antiperovskite Co₃ZnN / PBE / density of states within about 0.2 eV of the Fermi level 0.863 states/eV per atom / spin polarisation near the Fermi level -32.86 % / largest spin moment on one atom 0.987 μB
monoclinic WGeSi (Pm, no. 6), -1% equibiaxial strain in (001) / PBE / longest distance from Ge to its first shell of neighbours 2.752 Å / strain normal to the (001) plane 0.388 %
hexagonal BaFe₂S₄ (P6₃22, no. 182), uniaxially strained by +2% along [112̄0], zero transverse strain / PBEsol / magnetic moment 0.00 μB/atom
trigonal Cd₃MgZn₂O₆ (P31m, no. 157) / MACE-MPA-0 (machine-learned potential) / shear modulus (Hill average) 27.71 GPa / Young's modulus (Hill average) 76.18 GPa / elastic constant C11 135.4 GPa / elastic constant C12 77.22 GPa / elastic constant C13 78.91 GPa / elastic constant C33 179.7 GPa
CoNi2Si6 (Immm) / PBEsol / lattice constant a 3.784 Å / lattice constant b 5.332 Å / lattice constant c 11.35 Å / density 5.002 g/cm³ / mean distance to the nearest neighbour 2.303 Å / shortest distance from Ni to its first shell of neighbours 2.319 Å
LaYGa2O6 (R32), at 15 GPa / HSE06@PBE / computed smallest direct gap 6.017 eV
rhombohedral PbMgS₂ (R3̄m, no. 166) / r²SCAN (remark: doubtful: it includes the strain energy of another functional's geometry) / formation energy -1.12 eV/atom
orthorhombic Ti₂TaMoSi₄ (Pmm2, no. 25) / r²SCAN / volume 15.0 Å³/atom
monoclinic CdZnW₂O₈ (P2, no. 3) / PBEsol (remark: without LO-TO splitting) / highest zone-center phonon 876 cm-1
B2 TiRu, at 1.5 GPa / LDA / volume 13.7 Å³/atom [expt.: TiRu (Pm-3m) at ambient pressure: volume 14.42 Å³/atom (diffraction)]
CrSb2 (Pnn2), -2.4% uniaxial strain along [010] / PBEsol / lattice constant a 6.008 Å / lattice constant b 6.638 Å / lattice constant c 3.258 Å / density 7.553 g/cm³ / mean distance to the nearest neighbour 2.645 Å / shortest distance from Cr to its first shell of neighbours 2.645 Å [expt.: unstrained CrSb2 (loellingite, Pnnm): density 7.25 g/cm³ (80 K)]
TiS (P63/mmc), +2.25% biaxial strain in the (0001) plane, other dimensions held / PET-OMAD-S (machine-learned potential) / energy relative to the unstrained cell 11.91 meV/atom / mean in-plane stress, positive in tension 5.638 GPa
Ni2H (R-3m), spins alternating (0001) planes / PBE / largest spin moment on one atom 0.000 μB / energy relative to the ferromagnetic start 2.77 meV per Ni atom
monoclinic ordered Sn₀.₁Si₀.₄Ge₀.₅ (Cm, no. 8) / GFN1-xTB (tight binding) / hole mass (harmonic mean over directions) 0.164 m_e / shear modulus (Hill average) 35.65 GPa / Young's modulus (Hill average) 92.28 GPa / Poisson's ratio (Hill average) 0.294 / Vickers hardness (empirical estimate) 5.383 GPa
hexagonal BN (P6̄m2, no. 187), -1.6% equibiaxial strain in (0001) / rev-vdW-DF2 (remark: without LO-TO splitting) / highest zone-center phonon 1435 cm-1 [expt.: unstrained BN (hexagonal, AA' stacking, P63/mmc): highest zone-centre phonon 1366 cm⁻¹ (Raman spectroscopy)]
rock-salt AgCl (Fm3̄m, no. 225), shear strain of +4.5% between the [001] and [110] directions / r2SCAN+rVV10 (remark: doubtful) / hole mass (harmonic mean over directions) 0.676 m_e
monoclinic ordered HfBr₁.₅Cl₁.₅ (Cm, no. 8), +2% equibiaxial strain in (001) / optB88-vdW / density of states within about 0.2 eV of the Fermi level 0.704 states/eV per atom
tetrataenite (NiFe), +1.5% equibiaxial strain in (100) / EAM (force field) / volume 11.6 Å³/atom [expt.: unstrained NiFe (P4/mmm): volume 11.49 Å³/atom (diffraction)]
Ge2Si (Imma), +1.5% shear strain between [001] and [100] / r²SCAN / mean distance to the nearest neighbour 2.404 Å / shortest distance from Ge to its first shell of neighbours 2.410 Å / longest distance from Ge to its first shell of neighbours 2.453 Å
monoclinic ordered Ge₀.₅Si₂.₅N₄ (Pm, no. 6), uniaxial [010] strain of -1% / PET-OMat-S (machine-learned potential) / volume 10.9 Å³/atom
tetragonal Cu₃Au₅ (I4/mmm, no. 139) / r²SCAN / density of states within about 0.2 eV of the Fermi level 0.282 states/eV per atom
trigonal ordered HfS₁.₂Se₀.₈ (P3m1, no. 156) / PBE+D3(BJ) / volume 22.6 Å³/atom
α-PbO, +1.5% equibiaxial strain in (001) / rev-vdW-DF2 / energy relative to the unstrained cell 2.788 meV/atom / mean in-plane stress, positive in tension 1.476 GPa
rhombohedral HgSnAsBi (R3m, no. 160), at 2 GPa / PBE / volume 33.6 Å³/atom
GaAl2PAs2 (P3m1), at 3 GPa / PBEsol / lowest optical phonon at the zone centre (negative if imaginary) 57.03 cm⁻¹ / mean electronic relative permittivity 9.949
tetragonal SrAl₂SnO₆ (P4/mmm, no. 123) / MACE-MPA-0 (machine-learned potential) (remark: without LO-TO splitting) / highest zone-center phonon 709 cm-1
TaVCSi (R3m) / PET-OMAD-S (machine-learned potential) / lowest optical phonon at the zone centre (negative if imaginary) 137.9 cm⁻¹
SrCaHfZrO6 (F-43m), at 12 GPa / r²SCAN / electron effective mass 0.49 m_e
orthorhombic GeS₂ (Ibam, no. 72), +2.4% biaxial (001) strain at constant perpendicular cell length / SCAN / computed band gap 2.30 eV [expt.: unstrained GeS2 (amorphous): optical gap 3.2 eV (298 K, approximate)]
RuNiCl6, sheet, +1% biaxial strain in its plane / MACE-MPA-0 (machine-learned potential) (remark: without LO-TO splitting) / highest zone-center phonon 303 cm-1
cubic perovskite PbSnO₃ / PBEsol / computed smallest direct gap 2.589 eV [expt.: PbSnO3 (Fd-3m): band gap 2.8 eV (powder, UV-vis diffuse reflectance)]
Mo3ReS8 (Imm2), +1.5% uniaxial strain along [100], other dimensions held / rev-vdW-DF2 / density of states within about 0.4 eV of the Fermi level 0.262 states/eV per atom / energy relative to the unstrained cell 2.222 meV/atom / uniaxial stress, positive in tension 2.341 GPa